Simulation summary

compound, space group, case, theory, remark, result, lab value
CuPt-ordered InSb0.5As0.5, -, "biaxial ε∥ = -1.2%, (0001) plane", GGA-PBEsol, -, calculated band gap 0.0 eV, "InSb0.5As0.5 (alloy, zinc blende, F-43m): band gap 0.11 eV (film, 5 K, magneto-infrared transmission)"
SrCdF4, "P4/mmm, #123", constrained to the SrPbF4 lattice, r²SCAN, -, calculated band gap 4.2 eV, -
Si3Ge3N8, R3, +4.5% uniaxial strain along [0001], HSE, -, calculated band gap 3.9 eV, -
Zr2CSi, Pmmn, -, r2SCAN+SOC, doubtful: it includes the strain energy of another functional's geometry, formation energy from the elements -0.8 eV/atom, -
δ-MoN, "P63mc, #186", P63mc before relaxation, PW91, -, density of electronic states g(E) within roughly 0.4 eV on either side of the Fermi level 0.401 states/eV per atom, -
NbSnS2Se2, P3m1, +0.8% biaxial strain in the (0001) plane, rev-vdW-DF2, -, lattice constant a 3.626 Å; c-axis length 12.12 Å; density 5.217 g/cm3; avg. NN distance rNN 2.590 Å; shortest S nearest-neighbour distance 2.522 Å; longest S–X distance (X = first-shell neighbor) 2.586 Å, -
LiAg3Al4O8, "C2, #5", -, MACE-MPA-0 (machine-learned potential), -, bulk modulus K 95 GPa, -
V2Se8I, I422, +0.75% uniaxial strain along [110], PET-MAD-S 1.6 (machine-learned potential), -, strain-induced change in total energy 0.097 meV per atom; uniaxial tensile stress (negative in compression) 0.173 GPa, -
SrTiO3, P4mm, +0.8% biaxial strain in the (001) plane, MACE-MPA-0 (machine-learned potential), without LO-TO splitting, top zone-centre optical mode 539 cm-1, "unstrained SrTiO3 (cubic perovskite, Pm-3m): highest zone-centre phonon 546 cm⁻¹ (earlier experimental reports)"
HfZr2N3, "Cmcm, #63", "biaxial ε∥ = -1%, (001) plane", GGA-PBEsol, -, density of electronic states g(E) within roughly 0.4 eV on either side of the Fermi level 0.302 states/eV per atom; strain-induced change in total energy 5.096 meV per atom; average of the two in-plane principal stresses (tension taken as positive) -7.012 GPa, -
In5AlN6, "P31m, #157", -, GGA-PBE, -, volume per atom 15 Å^3/atom, -
wurtzite AlSb, -, -, GLLB-SC, doubtful, average electron effective mass 0.17 mₑ, "AlSb (zincblende, F-43m): electron mass 0.39 m_e"
Zr3CN, R3c, -, GGA-PBE, -, calculated band gap 0.0 eV, -
SnGe2, "P6/mmm, #191", -, LDA, -, formation energy from the elements 0.3 eV/atom, -
TaWCN, "R3m, #160", -, TPSS, -, density of electronic states g(E) within roughly 0.2 eV on either side of the Fermi level 0.313 states/eV per atom; average Fermi velocity 6.795 10⁵ m/s, -
PdCrO3, "C2/c, #15", -, r²SCAN, -, maximum local spin moment 2.870 Bohr magnetons, -
SrMgSe2, "R-3m, #166", -, GGA-PBEsol, -, elastic stiffness constant C13 35.47 GPa; elastic stiffness constant C33 94.01 GPa; elastic stiffness constant C44 35.04 GPa, -
SnO2, "P3221, #154", -, PET-OMat-S (machine-learned potential), -, elastic stiffness constant C44 10.29 GPa, -
NiZnO2, P1, -, GGA-PBE, -, net magnetization 0.0 μB per atom, -
Ta2NbCN2, Cm, Cm order with 67% unlike pairs, GGA-PBE, -, volume per atom 12 Å^3/atom, -
HgF2, "P42/mnm, #136", -, PET-OMat-S+D3(BJ) (machine-learned potential), -, lowest q = 0 optical phonon frequency ν_opt (minus sign if imaginary) 31.82 cm-1, -
AgSbSe2, "P3m1, #156", -, HSE, -, calculated Eg (direct) 0.743 eV, -
ordered W0.25Mo0.75S1.5Se0.5, "P3m1, #156", "biaxial ε∥ = +3%, (0001) plane", PBE+D3(BJ), -, volume per atom 19 Å^3/atom, -
Co3GeSnS2, "R-3m, #166", FM, LDA, -, calculated band gap 0.0 eV, -
CuMnO2, "P-1, #2", -, LDA+U, -, calculated band gap 1.0 eV, -
Pb3ZrTi2O9, "P4/mmm, #123", -, GGA-PBEsol, -, formation energy from the elements -2.4 eV/atom, -
CsYV2O6, "P4/mmm, #123", -, PET-OMat-S (machine-learned potential), without LO-TO splitting, top zone-centre optical mode 766 cm-1, -
Al5InAsSb5, "Cm, #8", constrained to the InGa5AsSb5 lattice, GGA-PBE, -, average electron effective mass 0.06 mₑ, -
ordered PbS0.5Se0.25Te0.25, "Pmm2, #25", at 1 GPa, rev-vdW-DF2, -, calculated Eg (direct) 0.449 eV, -
ordered HfSi0.5Ge0.5O4, "I-4, #82", -, MACE-MPA-0+D3(BJ) (machine-learned potential), -, polycrystalline shear modulus in the Voigt-Reuss-Hill approximation 101.8 GPa; polycrystalline Young's modulus (Hill) 266.6 GPa; elastic stiffness constant C11 422.4 GPa; elastic stiffness constant C12 172.8 GPa; elastic stiffness constant C13 146.9 GPa; elastic stiffness constant C33 340.5 GPa, -
SrCaTiSnO6, I-4, -1.5% biaxial strain in the (100) plane, GGA-PBEsol, doubtful, direction-averaged hole mass mh (harmonic mean) 1.971 mₑ, -
4H-SiC, P63mc, started as P63mc, GGA-PBEsol, -, volume per atom 10 Å^3/atom, SiC (R3m): volume 10.33 Å³/atom (diffraction)